Calculated properties

Formula & Symmetry & Case & experimental value & Functional & Remark & Result \\
\hline
tetragonal AgIn$_5$Se$_4$S$_4$ & P-42m & 600 K & - & r2SCAN+rVV10 & - & median MFP of heat-carrying phonons 7.4 nm; median phonon group velocity (heat-carrying modes) 1.4 km s⁻¹; median phonon lifetime (heat-carrying modes) 5.5 ps \\
cubic thorium dioxide (ThO$_2$) & Fm-3m & - & highest zone-centre phonon = 465.7 cm⁻¹ (Raman) & r2SCAN meta-GGA & without LO-TO splitting & highest Γ-point phonon frequency 450 cm^-1 \\
trigonal lithium thorium phosphide (Li$_2$ThP$_2$) & P-3m1 & 600 K & - & r2SCAN meta-GGA & - & κ$_L$ along a in a single 100 nm grain 2.9 W/mK; b-axis lattice thermal conductivity of a single 100 nm grain 2.9 W/mK; intragrain lattice thermal conductivity along c for a grain size of 100 nm 1.3 W/mK \\
luzonite-type In3GaAs4 & P-43m & - & - & r2SCAN+rVV10 & - & √⟨u²⟩ per Cartesian component for In at 298 K 0.106 Å; √⟨u²⟩ per Cartesian component for Ga at 298 K 0.102 Å; √⟨u²⟩ per Cartesian component for As at 298 K 0.097 Å \\
Zn2FeCr3O8 & R-3m & - & - & r2SCAN+U & - & avg. on-site spring constant k of Zn 166 N/m; avg. on-site spring constant k of Fe 255 N/m; avg. on-site spring constant k of Cr 372 N/m; avg. on-site spring constant k of O 234 N/m \\
orthorhombic lanthanum vanadium oxide (La$_3$VO$_6$) & Cmc2$_1$ & - & - & r2SCAN+U & - & gravimetric heat capacity at constant volume (298 K) 0.371 J/(g K) \\
orthorhombic lanthanum molybdenum oxide (La$_3$MoO$_7$) & P2$_1$2$_1$2$_1$ & - & - & r2SCAN+U & - & energy above the ground-state hull 0.0 meV atom⁻¹; mass density 6.31 g/cm3 \\
monoclinic nickel tetrachloroaluminate (NiAl$_2$Cl$_8$) & C2/c & - & - & r2SCAN+U+rVV10 & - & F$_{vib}$(50 K) 39 meV atom⁻¹; F$_{vib}$(100 K) 35 meV atom⁻¹; F$_{vib}$(200 K) 17 meV atom⁻¹; F$_{vib}$(298 K) -12 meV atom⁻¹; F$_{vib}$(600 K) -139 meV atom⁻¹; F$_{vib}$(1000 K) -367 meV atom⁻¹ \\
Mg2Ga2Te2S3 & P-3m1 & at 300 K & - & r2SCAN+rVV10 & - & 50% thermal conductivity accumulation frequency 57 cm^-1; 90% thermal conductivity accumulation frequency 108 cm^-1 \\
tetragonal YAuOSe & P4/nmm & - & - & r2SCAN meta-GGA & has imaginary modes; without LO-TO splitting & highest Γ-point phonon frequency 509 cm^-1 \\
HfZr2S6 & C2/m & at 300 K & - & r2SCAN+rVV10 & - & 50% quantile of the κ$_L$-weighted phonon frequency distribution for a 100 nm grain size 63 cm^-1; 90% quantile of the κ$_L$-weighted phonon frequency distribution for a 100 nm grain size 156 cm^-1 \\
tetragonal silver aluminum telluride (AgAl$_5$Te$_8$) & P-42m & - & - & r2SCAN+rVV10 & - & average phonon frequency of the Ag atoms 82 cm^-1; average phonon frequency of the Al atoms 275 cm^-1; average phonon frequency of the Te atoms 103 cm^-1 \\